Calculated properties

At the PBEsol level, MgCN2 (R-3m) shows a volume per atom of 10.8 Å^3/atom.

Experimentally, HgTe (F-43m) has a volume of 33.70 Å³/atom (diffraction). At the rev-vdW-DF2 level, HgTe (P-3m1) shows a volume per atom of 34.3 Å^3/atom.

At the MACE-MPA-0 (machine-learned potential) level, In2HfBr2I4 (C2/m) (-1.5% biaxial strain in the (100) plane) shows a volume per atom of 40.5 Å^3/atom.

According to HSE12, AlRu₇ (I4/mmm) has a volume per atom of 13.4 Å^3/atom.

At the PBEsol level, Ag4Hg2Sn2SOTe6 (Cm) shows a volume per atom of 29.5 Å^3/atom.

At the PET-OMat-S (machine-learned potential) level, Ba2InBi5 (I4mm) (-2.4% uniaxial strain along [110]) shows a volume per atom of 34.7 Å^3/atom.

According to PBEsol, NaRbCsAs (P6₃mc) (at 4 GPa) has a volume per atom of 30.5 Å^3/atom.

At the MS-PBEl level, Nb2MoAu2 (I4/mmm) shows a volume per atom of 16.9 Å^3/atom.

According to r2SCAN+D4, C6H4ClNO (P21) (+2% biaxial strain in the (100) plane) has a volume per atom of 12.0 Å^3/atom.

When Be2KBO3F2 (R-3c) is measured, the volume is 11.77 Å³/atom (298 K, diffraction). According to SevenNet-l3i5+D3(BJ) (machine-learned potential), Be₂KBO₃F₂ (R-3c) has a volume per atom of 11.8 Å^3/atom.

At the r2SCAN level, In6N4PAs (P3m1) (at 4 GPa) shows a volume per atom of 18.3 Å^3/atom.

At the r2SCAN+rVV10 level, VWSTe₃ (P3m1) (spins alternating (0001) planes) shows a volume per atom of 23.8 Å^3/atom.